Computed values

DFT (r2SCAN) predicts that ScPt2Si (space group Pnma) has a bulk modulus of 183 GPa. r²SCAN+rVV10 with the gap of HSE06, with independent particles gives GaSb a film's extinction coefficient k at 365 nm of 1.78 and a film's refractive index n at 365 nm of 3.96. r²SCAN+rVV10 predicts that tetragonal CrO$_4$Ta (space group I4$_1$md) has a shear modulus of 113 GPa and a Young's modulus of 294 GPa. Measurements on CrO4Ta (alloy, P42/mnm) find a shear modulus of 107 GPa and a Young's modulus of 268 GPa. r²SCAN+rVV10 gives tetragonal Cu$_2$GeMgSe$_4$ (space group I-42m) a calculated Kane energy of the transition across the least direct gap of 2.56 eV.